DFT results

orthorhombic Hg2PO3F (mercury(I) monofluorophosphate) (space group Ibam, #72); r2SCAN+rVV10; heat of formation -1.69 eV per atom
triclinic MgV5O10 (space group P1, #1); r2SCAN+U; mass density 4.17 g/cm^3; E_compound − E_competing phases 68 meV per atom
Ca5Ga2As6 (space group Pbam); G₀W₀@r2SCAN (with r2SCAN's spin-orbit coupling added); smallest direct bandgap in single-shot GW (G₀W₀) with spin–orbit effects 0.94 eV; theoretical offset of the smallest direct gap above the band gap in G0W0 with SOC 0.00 eV
stannite-type Cu2HgSnTe4, wavelength: 250, thickness: 10; PBEsol (remark: only rough, in a semimetal); E_p,mid/E_p,max of the three principal plasma energies 1
trigonal Nb2C (diniobium carbide) (space group P-3m1, #164); r2SCAN; r2SCAN square-wire resistivity ρ (w = 8 nm, T = 300 K, any SOC correction included) 51.9 micro-ohm cm; electron mean free time in the Drude model at 300 K 21.6 fs; phonon-limited resistivity at 77 K from the Ziman formula (r2SCAN, including any spin-orbit correction) 2.51 micro-ohm cm; r2SCAN plasma frequency 3.12 eV; phonon-limited TCR at 300 K (r2SCAN, including any SOC correction) 0.415 % per K; ratio of worst-direction to best-direction resistivity in r2SCAN, after any SOC correction 1.19
rhombohedral Sc3GaS6 (space group R3, #146); AMSET without the carriers' screening of phonons (r2SCAN's bands fitted to HSE06's, with spin-orbit coupling); n-type carrier mobility at 600 K computed with AMSET 5 cm²/(V s); AMSET-calculated power factor (PF) at 600 K, maximised over electron concentration 9.5 μW/(cm K²); n-type Seebeck coefficient S (10¹⁹ cm⁻³, 600 K, AMSET) -497 μV/K; ZT at optimal n-type doping (T = 600 K, assumed κ_L) 0.45; μ_e (AMSET, 600 K, second-best axis) 6 cm²/(V s); polar optical phonon scattering rate of electrons in the pure crystal at 600 K 325.1 per ps
TiW3P4 (space group Pm), gap: HSE06; Meep, on PBEsol; mask-induced best-focus difference between two pitches 5.4 nm; contrast for dense lines and spaces on the mask 95.6 %
Sm2AlS (space group Cmcm), temperature: 300, mass of: Al, mass: 80.0; Boltzmann equation in r2SCAN, with Al's mass set to 80; mean fractional linewidth ⟨Γ/ω⟩ at T = 300 K from the phonon BTE (r2SCAN, one element assigned a different mass) 1.06 %; share of κ_lat due to interband phonon tunnelling at 300 K (r2SCAN, Boltzmann equation, mass substitution on one element) 1.60 %; Γ_4ph/Γ_total of heat-carrying phonons at 300 K (r2SCAN, BTE, mass of one element changed) 7.4 %; phonon mean free path at 50% cumulative lattice thermal conductivity at 300 K (BTE, r2SCAN, one element's mass changed) 39.6 nm
triclinic SrCa3La2Sb2O12 (space group P1, #1); r2SCANh, of the electrons alone, at long wavelengths; refractive index anisotropy (Δn) 0.025; refractive index n 1.911
monoclinic NbSe2I2 (space group C2/m, #12); r2SCAN+rVV10; average volume per atom 30.3 Å^3/atom
monoclinic La3CoZn (space group C2/m, #12); phonons alone in PBEsol, at 300 K; electron mean free path at 300 K 2.0 nm
triclinic ZnNi3B4O10 (space group P1, #1); Boltzmann equation in r2SCAN+U (remark: without scattering by spins); ratio of maximum to minimum directional lattice thermal conductivity at 300 K from the Boltzmann transport equation with r2SCAN+U 1.98; smallest principal value of the lattice thermal conductivity tensor at 300 K from the Boltzmann transport equation with r²SCAN+U 3.56 W/m-K; κ_l,avg at T = 300 K from r²SCAN+U 5.07 W/m-K
rhombohedral La3BiS6 (space group R-3, #148); phonons at Γ and the response to a field (r2SCAN); ε_static as supplied to AMSET 18.1; effective polar optical phonon energy ħω_po 34 meV
Ruddlesden-Popper SrSm2Al2O7; r2SCAN (remark: without LO-TO splitting); highest phonon wavenumber at q = 0 (without LO–TO splitting) 721 cm^-1
rhombohedral CdAlAsSe (space group R3m, #160), temperature: 300, bands: hse06, carriers: electrons, doping: 19; phonons at Γ and the response to a field (r2SCAN+rVV10); ε_static as supplied to AMSET 10.2; effective polar optical phonon energy ħω_po 30 meV
MgZnTeSe (space group R3m); AMSET without the carriers' screening of phonons (r2SCAN's bands fitted to HSE06's, with spin-orbit coupling); hole mobility at 900 K (AMSET) 16 cm²/(V s); maximum p-type power factor at 900 K from AMSET 6.6 μW/(cm K²); AMSET-predicted Seebeck coefficient α at n_h = 10¹⁹ cm⁻³ and T = 900 K 378 μV/K; peak p-type ZT at 900 K with an assumed lattice thermal conductivity 0.47; AMSET-calculated p-type mobility at 900 K along the axis with the second-highest mobility 23 cm²/(V s); hole POP scattering rate at 900 K (undoped crystal) 200.7 per ps
rhombohedral CaSO3 (calcium sulfite) (space group R-3, #148); Boltzmann equation in r2SCAN; fractional contribution of intermode tunnelling to κ_ph at T = 300 K from the phonon Boltzmann equation in r2SCAN 39.74 %; max/min LTC anisotropy at 300 K (DFT-r2SCAN + BTE) 1.40; κ_lat along the lowest-conductivity axis (T = 300 K, BTE, r²SCAN) 1.28 W/m-K; r2SCAN Boltzmann-equation mean phonon linewidth relative to frequency at 300 K 4.82 %; orientationally averaged κ_lat at 300 K from r2SCAN 1.45 W/m-K
chalcopyrite cadmium germanium phosphide, temperature: 300, bands: hse06, carriers: holes, doping: 19; AMSET (r2SCAN's bands fitted to HSE06's, with spin-orbit coupling); hole mobility at 300 K (AMSET) 394 cm²/(V s); AMSET-calculated p-type mobility at 300 K along the axis with the second-highest mobility 263 cm²/(V s); fraction of hole scattering due to polar phonons in the pure crystal at 300 K 92 %; hole POP scattering rate at 300 K (undoped crystal) 11.6 per ps; μ_h (p = 10¹⁹ cm⁻³, 300 K, AMSET) 174 cm²/(V s); σ (p = 10¹⁹ cm⁻³, 300 K, AMSET) 279 S/cm [measured: hole mobility 25 cm²/(V s) (295 K)]
tetragonal Tl2SeBr4 (space group I4/mmm, #139), gap: HSE06, wavelength: 589, thickness: 500; r2SCAN with independent particles and HSE06's gap, at 589 nm; n at 589 nm (for ħω < direct E_g) 2.39; double refraction at 589 nm (if that is longer than the direct-gap wavelength) 0.504
hexagonal Sc6RhTe2 (space group P-62m, #189); r2SCAN; average interband ε_2 from 800 to 2500 nm 32.9; average 700–1350 nm optical absorption per particle volume for a small spherical nanoparticle in water 6.1 μm² per μm³; average 400–700 nm optical absorption per particle volume for a small spherical nanoparticle in water 18.8 μm² per μm³
trigonal TaVC (space group P3m1, #156); r2SCAN+rVV10; average volume per atom 12.3 Å^3/atom
cubic CdGa5O8 (111) (space group F-43m, #216); r2SCAN; γ_surf 0.31 J m-2
orthorhombic BaCd2O3 (103) (space group Immm, #71); r2SCAN; γ_surf 0.76 J m-2
Nb4CoSi (space group P4/mcc); phonons alone in r2SCAN, at 300 K; electron mean free path λ at 300 K (r2SCAN, with any SOC correction) 1.8 nm; resistivity due to phonon scattering at 300 K, calculated with the r2SCAN functional and any correction for spin-orbit interaction 103.35 micro-ohm cm